First-principles data

Ti$_{3}$S$_{5}$Se in #156, As on the S site (site 2 of 5), 1 in 20 / r2SCAN+D3(BJ) / density of states N(E) averaged over approximately E$_{F}$ ± 0.4 eV 0.222 states/eV per atom
cesium lead bromide (CsPbBr$_{3}$) in #62, (010)-oriented surface, 4.5 Å film / DFT (LDA) / calculated E$_{g}$ (direct) 3.105 eV
ScTaRu2 in Fm-3m / r2SCAN+SOC (remark: doubtful: it includes the strain energy of another functional's geometry) / formation energy per atom -0.69 eV atom⁻¹
HfSSe in #12, free-standing 2D crystal, 3 layers / r2SCAN+D3(BJ) / ionization potential 6.08 eV
lead iodide (PbI$_{2}$) in #64, free-standing 2D crystal, 3 layers / rev-vdW-DF2 / E$_{vac}$ − E$_{CBM}$ 4.06 eV
D03 trimanganese silicide / DFT-PBE (remark: doubtful) / average volume per atom 11.2 A^3/atom; vs experiment: volume 11.71 Å³/atom (diffraction)
L12 Cu$_{3}$Ag, neutral Ag-site vacancy, 32-atom cell, Ag-rich / DFT-PBEsol / energy of formation 1.22 eV
H$_{2}$CdO$_{2}$ in #164, neutral O-site vacancy, under +1% of biaxial strain in the (0001) plane (on the ordered crystal's own axes), 45-atom cell / HSE06@PBE / calculated largest gap near E$_{F}$ 3.414 eV / calculated ε(lowest unoccupied) − ε(highest occupied) 3.414 eV; vs experiment: H2CdO2 (P-3m1): band gap 4.45 eV (nanostructure, 40 nm, optical absorption)
Cs2NF in Imm2, (100) surface, 5.6 Å film / DFT-PBEsol / surface formation energy -1.13 J/m2
SnSiO$_{4}$ in #20, (110)-oriented surface, 10.2 Å film / SevenNet-l3i5 (machine-learned potential) / surface formation energy 0.40 J/m2
Ag3HgLi12 in Pm-3m / DFT-PBE / formation energy per atom -0.19 eV atom⁻¹
SiGe in #166, P on the Ge site, under -1% of biaxial strain in the (0001) plane ({111} on the underlying cubic axes), 1 in 14 / DFT-PBEsol / calculated largest gap near E$_{F}$ 0.217 eV / calculated ε(lowest unoccupied) − ε(highest occupied) 0.000 eV; vs experiment: Si0.5Ge0.5 (alloy, amorphous): optical gap 1.43 eV (film, hydrogenated a-Si,Ge:H, about 50 at.% Ge, magnetron sputtered, Tauc plot)
HfZrVN$_{3}$ in #156 / BLYP (remark: doubtful) / density of states N(E) averaged over approximately E$_{F}$ ± 0.2 eV 0.520 states/eV per atom
β-silicon nitride in #176, (0001)-oriented surface, 7.3 Å film / DFT-PBEsol / ionization potential 5.79 eV
LiH$_{2}$N in #5, C on the N site, 1 in 8 / BLYP / total spin moment per cell 1 μB / largest single-site spin moment (m$_{max}$) 0.670 μB
LiGdSe$_{2}$ in #166, neutral Gd-on-Li antisite defect, 28-atom cell, from the pure elements / r2SCAN+D4 (remark: doubtful: it includes the strain energy of another functional's geometry) / energy of formation -0.44 eV
In$_{5}$GaSe$_{5}$S in #8, free-standing 2D crystal, 1 layer / DFT (LDA) (remark: doubtful) / E$_{vac}$ − E$_{CBM}$ 4.52 eV
TaW$_{3}$S$_{7}$Se in #156, neutral S-site vacancy (site 2 of 7), 36-atom cell, from the pure elements / PBE+D3(BJ) / energy of formation 3.69 eV
TaNbSe$_{3}$ in #11, (010)-oriented surface, 6.9 Å film / RPBE / calculated VBM–CBM gap 0.00 eV
AgAl in #166, (11$\bar{2}$0)-oriented surface, 7.3 Å film / DFT-PBEsol / surface formation energy 1.01 J/m2
WZ aluminum arsenide, (10$\bar{1}$0)-oriented surface, 6.9 Å film / DFT-r2SCAN / surface formation energy 0.74 J/m2
boron nitride (BN) in #216, (110)-oriented surface, 5.1 Å film / PW91 (remark: doubtful: it includes the strain energy of another functional's geometry) / surface formation energy 2.71 J/m2
β-germanium nitride in #176 / DFT-PBEsol / a 8.056 Å / lattice constant c 3.084 Å; vs experiment: a = 8.032, c = 3.078 Å (β)
iron diantimonide (FeSb$_{2}$) in #58, (010)-oriented surface, 9.8 Å film / DFT-PBE / net spin moment 0.49 μB/atom